Calculated properties

With PBEsol, we obtain for the (10-10) facet of hexagonal ScNiSn [P-62m, hexagonal] (18.5 Å thick layer) a surface formation energy of 1.64 J/m^2. Calculations on a chlorine dopant on a selenium site in tetragonal Pd3Se4 [I41/amd, tetragonal] (sublattice concentration 1/16) with r2SCAN yield a density of electronic states g(E) within roughly 0.4 eV on either side of the Fermi level of 0.513 states/eV per atom. Calculations on tetragonal Ga3Al3P4As2 [P-4m2, tetragonal] with r2SCAN yield a unit-cell parameter a of 3.917 angstrom and a lattice parameter c of 16.58 angstrom. Calculations on the (100) facet of tetragonal HfGeS [P4/nmm, tetragonal] (9.0 Å thick layer) with PBEsol yield an electron work function of 4.52 eV. Calculations on a neutral oxygen interstitial in cubic PdZn7 [Fm-3m, cubic] (32-atom simulation cell, Pd-rich chemical potentials) with r2SCAN yield a formation energy E_f of -1.27 eV. Calculations on cubic RuRhAl2 [Fm-3m, cubic] with r2SCAN (remark: doubtful) yield a density of electronic states g(E) within roughly 0.4 eV on either side of the Fermi level of 0.361 states/eV per atom. With r2SCAN, we obtain for tetragonal Y2PtCu4Ga3 [P-4m2, tetragonal] a density of electronic states g(E) within roughly 0.4 eV on either side of the Fermi level of 0.499 states/eV per atom. With r2SCAN+SOC, we obtain for CaRuCuSi2 [I-4m2] a formation energy per atom of -0.55 eV per atom. With r2SCAN, we obtain for a neutral missing nitrogen atom in cubic Mg3AuN [Pm-3m, cubic] (40-atom supercell) a mean outward relaxation of the nearest neighbours around the defect of 0.051 angstrom and a displacement d_max of the most displaced host atom of 0.091 angstrom. With rev-vdW-DF2, we obtain for the (100) surface of NbW4Mo2 [Fmm2] (7.9 Å film) a density of electronic states g(E) within roughly 0.2 eV on either side of the Fermi level of 0.850 states/eV per atom. Calculations on alpha-TiPd with PBEsol yield a mean atomic volume of 15.1 Å^3/atom. Measurements on TiPd (Pm-3m) find a volume of 16.08 Å³/atom (diffraction). With PBEsol, we obtain for Pb substituting for Ir (site 2 of 2) in FeIr3 [P4/mmm] (1 in 24) an energy of substitution of 2.10 eV. With HSE06, we obtain for orthorhombic Hf6MnVN2 [Amm2, orthorhombic] a net magnetization of 0.63 μ_B/atom. With r2SCAN, we obtain for the (010) facet of monoclinic NaNiO2 [P21/c, monoclinic] (9.0 Å thick layer) a net magnetization of 0.25 μ_B/atom. With HSE06, we obtain for orthorhombic HgZn4S3Se2 [Imm2, orthorhombic] a theoretical widest DOS gap near the Fermi level EF of 2.032 eV and a theoretical HOMO-LUMO energy gap ΔEHL of 2.032 eV. With MACE-MPA-0 (machine-learned potential), we obtain for KAuSeS [I4/m] a formation energy per atom of -0.59 eV per atom. With mBEEF, we obtain for Hf3Ti3Ge2Si [P31m] a density of electronic states g(E) within roughly 0.4 eV on either side of the Fermi level of 0.602 states/eV per atom. Calculations on a copper dopant on a nickel site (9-fold site) in trigonal MgScNi [P31m, trigonal] (sublattice concentration 1/9) with r2SCAN yield a density of electronic states g(E) within roughly 0.4 eV on either side of the Fermi level of 0.798 states/eV per atom. Calculations on the (11-20) facet of trigonal CdZn2S2Te [P3m1, trigonal] (8.1 Å thick layer) with r2SCAN+D3(BJ) yield an electron affinity of 3.71 eV. Calculations on the (010) facet of monoclinic CsPdBr3 [C2/m, monoclinic] (21.4 Å thick layer) with PBEsol yield an electron affinity of 4.74 eV. With SevenNet-0 (machine-learned potential), we obtain for monoclinic HfMo2Ti2S5Se5 [Cm, monoclinic] (remark: doubtful: it includes the strain energy of another functional's geometry) an energy relative to the composition-weighted average of Hf3Ti2S5Se5 and Mo3Ti2S5Se5 in their Cm forms of 31.56 meV atom⁻¹. With HSE06, we obtain for hexagonal Zr5Pb3P [P63/mcm, hexagonal] a density of electronic states g(E) within roughly 0.4 eV on either side of the Fermi level of 0.431 states/eV per atom. With HSE06, we obtain for triclinic In3Ga3P4Sb2 [P1, triclinic] a density of electronic states g(E) within roughly 0.4 eV on either side of the Fermi level of 0.015 states/eV per atom. With r2SCAN, we obtain for an aluminum dopant on a platinum site (site 2 of 4) in tetragonal Pt9Zn2Sn [P4/mmm, tetragonal] (sublattice concentration 1/18) a density of electronic states g(E) within roughly 0.4 eV on either side of the Fermi level of 0.529 states/eV per atom. Calculations on the (11-20) facet of hexagonal Zn2WMoN4 [P-6m2, hexagonal] (4.3 Å thick layer) with PET-OMat-S (machine-learned potential) yield a surface formation energy of 2.01 J/m^2. With r2SCAN, we obtain for a neutral Hf vacancy (site 2 of 3) in Hf3ZrC2S2 [P3m1] (32-atom cell) a mean outward relaxation of the nearest neighbours around the defect of 0.108 angstrom and a displacement d_max of the most displaced host atom of 0.108 angstrom. Calculations on a neutral missing aluminum atom in tetragonal NbPd5Al [P4/mmm, tetragonal] (supercell size: 28 atoms, reference: pure elements) with HSE06 (remark: doubtful: it includes the strain energy of another functional's geometry) yield a formation energy E_f of 2.67 eV. Calculations on a neutral missing chromium atom in cubic V6CrGe [Pm-3, cubic] (supercell size: 32 atoms, reference: pure elements) with PBEsol yield a formation energy E_f of 2.89 eV. Calculations on tetragonal MgTiGa2 [P4/mmm, tetragonal] with rev-vdW-DF2 yield a density of electronic states g(E) within roughly 0.4 eV on either side of the Fermi level of 0.432 states/eV per atom. Calculations on neutral antisite yttrium on the aluminum sublattice (site 2 of 2) in orthorhombic YSc2RhAl3Si2 [Amm2, orthorhombic] (supercell size: 36 atoms, reference: pure elements) with r2SCAN yield a formation energy E_f of 2.19 eV. Calculations on a hafnium dopant on an aluminum site (site 2 of 2) in D022 VAl3 (sublattice concentration 1/27) with r2SCAN yield an energy of substitution of 1.52 eV. With LDA, we obtain for a cadmium dopant on a silicon site in low cristobalite (SiO2) (sublattice concentration 1/8) a total spin magnetic moment of the cell of 2 μ_B and a maximum site-projected spin moment of 0.352 μ_B.